Simulation summary

When CoCeP (P6_3/mmc) is calculated with r2SCAN, the bulk modulus is 97 GPa.
When Fe6LiGe4 (R-3m) is calculated with r2SCAN, the mean atomic volume is 13 Å³ per atom. As measured, Fe6LiGe4 (R-3m) has a volume of 13.13 Å³/atom (diffraction).
When PtLi8O6 (R-3) is calculated with HSE06, the computed bandgap is 4.0 eV.
When TcMoCs2Cl9 (R3m) is calculated with r2SCAN+U, the magnetic moment per atom is 0.0 μB per atom.
We ran r2SCAN on Pb2Pd3Se2 (R-3m) and found that its mean atomic volume is 22 Å³ per atom.
When NbSbTe2 (P-3m1) is calculated with r2SCAN+rVV10 (remark: the magnetic order is undecided), the maximum local magnetic moment is 0.40 Bohr magnetons, the magnetisation μ_0M is 0.00 T, the modulus of the electron spin polarization P(E_F) is 0.0 % and the ferromagnetic stabilization energy relative to the lowest competing magnetic order is -1 meV per magnetic atom.
We ran PBE on Sc5Ga3 (P63/mcm) and found that its mass density is 4.25 g/cc, its decomposition energy ΔE_d (compound minus competing phases) is 18 meV per atom, its cohesion energy is 4.08 eV/atom and its N(E_F) is 1.29 per eV per atom.
We ran r2SCAN+U+rVV10 on MoCrRb2Cl6 (C2/c) and found that its computed minimum direct band gap is 1.84 eV.
When Al8Au4Ca (I4/mmm) is calculated with r2SCAN, the heat of formation is -0.3 eV/atom.
We ran r2SCAN+U+rVV10 on FeCa4O5 (R-3m) and found that its computed minimum direct band gap is 2.95 eV.
We ran PBE on MgFe2Ge2 (I4/mmm) and found that its magnetic moment per atom is 0.7 μB per atom.
When CuZr2 (C2/m) is calculated with r2SCAN, the heat of formation is -0.1 eV/atom. In experiments on CuZr2 (I4/mmm), the formation enthalpy is -32.85 kJ/mol, or -0.1135 eV/atom (high-temperature calorimetry).